When Ba2AuAs (Fm-3m) is calculated with HSE06, the calculated least direct gap is 1.23 eV.

When Zr2TiN4 (Pnma) is calculated with HSE06, the calculated least direct gap is 1.93 eV, the calculated band gap with spin-orbit coupling is 1.89 eV, the density is 5.92 g/cm³ and the energy above competing phases is 57 meV/atom.

When Hg3O (P3121) is calculated with HSE06, the calculated least direct gap is 1.36 eV.

When Sr4Sb2Se (Cc) is calculated with HSE06, the calculated least direct gap is 1.74 eV.

We ran HSE06 on BeNb2O4 (P6_3/mmc) and found that its calculated least direct gap is 2.50 eV.

We ran HSE06 on Ag2CdSiS4 (I-42m) and found that its calculated least direct gap is 2.25 eV. When Ag2CdSiS4 (Pmn21) is measured, the band gap is 2.56 eV (powder, diffuse reflectance).

When Zn3InAlO6 (R3m) is calculated with HSE06, the calculated least direct gap is 3.11 eV.

We ran HSE06 on ThMgAsN (R-3m) and found that its calculated least direct gap is 0.83 eV.

We ran HSE06+D3 on YSbS3 (Pnma) and found that its calculated least direct gap is 1.89 eV, its density is 4.73 g/cm³ and its energy above competing phases is 45 meV/atom.

When Te9S (P3_121) is calculated with HSE06, the calculated least direct gap is 1.12 eV.

We ran HSE06 on ordered Sn0.5Ge0.5B3 (Imma) and found that its calculated least direct gap is 1.23 eV, its calculated band gap with spin-orbit coupling is 0.91 eV, its density is 4.66 g/cm³ and its energy above competing phases is 72 meV/atom.

When CaMn4O5 (P-1) is calculated with r2SCAN+U, the calculated least direct gap is 2.40 eV.

We ran HSE06 on Dy6ReO12 (P21/c) (remark: 4f levels left out) and found that its calculated least direct gap is 2.19 eV.

We ran HSE06 on RbAsP2O7 (C2) and found that its calculated least direct gap is 6.30 eV and its calculated band gap with spin-orbit coupling is 6.23 eV.

When CdBe5Se6 (R3) is calculated with HSE06, the calculated least direct gap is 4.05 eV, the calculated band gap with spin-orbit coupling is 3.78 eV, the density is 4.66 g/cm³ and the energy above competing phases is 57 meV/atom.

We ran HSE06+D3 on HAsTeO5 (P21/c) and found that its calculated least direct gap is 5.06 eV, its calculated band gap with spin-orbit coupling is 4.98 eV, its density is 4.65 g/cm³ and its energy above competing phases is -2 meV/atom.